First-principles data

1T-lithium titanium disulfide (P-3m1)
functional: DFT (PBEsol)
density of states within about 0.2 eV of the Fermi level: 0.487 states/eV per atom
mean Fermi velocity: 3.895 10⁵ m/s

TaWCo6 (P-6m2)
functional: PET-OMat-S (machine-learned potential)
shear modulus (Hill average): 123.8 GPa
Young's modulus (Hill average): 317.6 GPa
elastic constant C11: 423.2 GPa
elastic constant C12: 174.1 GPa
elastic constant C13: 136.3 GPa
elastic constant C33: 447.4 GPa

TaVSe5 (I4mm)
functional: MACE-MPA-0 (machine-learned potential)
volume: 37.4 Å³/atom

W3Ag2 (Fmmm), (100) in-plane biaxial strain of +2.4%, no out-of-plane cell relaxation
functional: PET-MAD-S 1.6 (machine-learned potential)
energy relative to the unstrained cell: 20.75 meV/atom
mean in-plane stress, positive in tension: 7.860 GPa

ordered Hg0.5Zn0.5Se0.5Te0.5 (R3m), uniaxial [0001] strain of -1%
functional: MACE-MPA-0 (machine-learned potential)
volume: 30.1 Å³/atom

Mn3Al (I4/mmm)
functional: DFT (PBE)
formation energy: -0.16 eV/atom

NaTaS3 (R3c)
functional: DFT (PBE)
hole mass (harmonic mean over directions): 0.929 m_e

In2AlP2As (P3m1), +3% biaxial strain parallel to (0001)
functional: r2SCAN meta-GGA
calculated smallest direct gap: 0.895 eV

LuSc2N3 (Immm)
functional: WC
volume: 11.8 Å³/atom

In4Al4N5P3 (Pm)
functional: DFT (PBEsol)
remark: doubtful: it includes the strain energy of another functional's geometry
formation energy: -0.38 eV/atom

CdIn2SiO6 (P-6m2)
functional: DFT (PBEsol)
volume: 12.7 Å³/atom

ordered Ba0.5Sr0.5NbO3 (P4/mmm), at a pressure of 3 GPa
functional: DFT-LDA
density of states within about 0.2 eV of the Fermi level: 0.248 states/eV per atom

cubic germanium telluride (Fm-3m)
functional: DFT (PBEsol)
volume: 25.8 Å³/atom
measured: volume = 27.27 Å³/atom (diffraction)

NaCl-type lanthanum arsenide, +3% biaxial strain parallel to (001)
functional: DFT (PBE)
volume: 31.2 Å³/atom
measured: unstrained LaAs (Fm-3m): volume = 28.72 Å³/atom (diffraction)

PtNi3Ge2Si2 (Pm), +1.5% biaxial strain parallel to (001)
functional: DFT (PBE)
lattice constant a: 5.504 Å
lattice constant b: 3.524 Å
lattice constant c: 5.775 Å
density: 8.489 g/cm³
mean distance to the nearest neighbour: 2.358 Å
shortest distance from Pt to its first shell of neighbours: 2.378 Å

TiCr4C5 (R-3m)
functional: rev-vdW-DF2
remark: doubtful: it includes the strain energy of another functional's geometry
formation energy: -0.14 eV/atom

copper gallium diselenide (P63/mmc)
functional: DFT (PBEsol)
remark: doubtful
density of states within about 0.2 eV of the Fermi level: 0.055 states/eV per atom

Hf2CO2 (I4/mmm)
functional: r2SCAN+D3(BJ)
volume: 15.3 Å³/atom

FeCo2 (P-6m2), at a pressure of 4 GPa
functional: SevenNet-0 (machine-learned potential)
volume: 10.5 Å³/atom

WMoRu6 (P-6m2), +2% biaxial strain in the (0001) plane
functional: DFT (PBE)
density of states within about 0.2 eV of the Fermi level: 1.049 states/eV per atom

NbW2Mo3 (C2/m), -0.8% biaxial strain parallel to (001)
functional: PET-MAD-S 1.6 (machine-learned potential)
energy relative to the unstrained cell: 2.262 meV/atom
mean in-plane stress, positive in tension: -2.819 GPa

TlGaBi2 (P4/mmm), same cell size and shape as TlInBi2
functional: DFT (PBE)
mean distance to the nearest neighbour: 3.467 Å
mean distance from the Ga site to its 12 nearest neighbours: 3.538 Å

ordered Na0.5Li0.5BaAs (P-62m), -1.5% biaxial strain parallel to (10-10)
functional: DFT (PBE)
lattice constant c: 9.340 Å
density: 4.331 g/cm³
mean distance to the nearest neighbour: 3.076 Å
shortest distance from Na to its first shell of neighbours: 3.068 Å
longest distance from Na to its first shell of neighbours: 3.796 Å
strain normal to the (10-10) plane: 1.552 %

K2NaInAs2 (Ibam)
functional: r2SCAN+D3(BJ)
lowest optical phonon at the zone centre (negative if imaginary): 73.56 cm⁻¹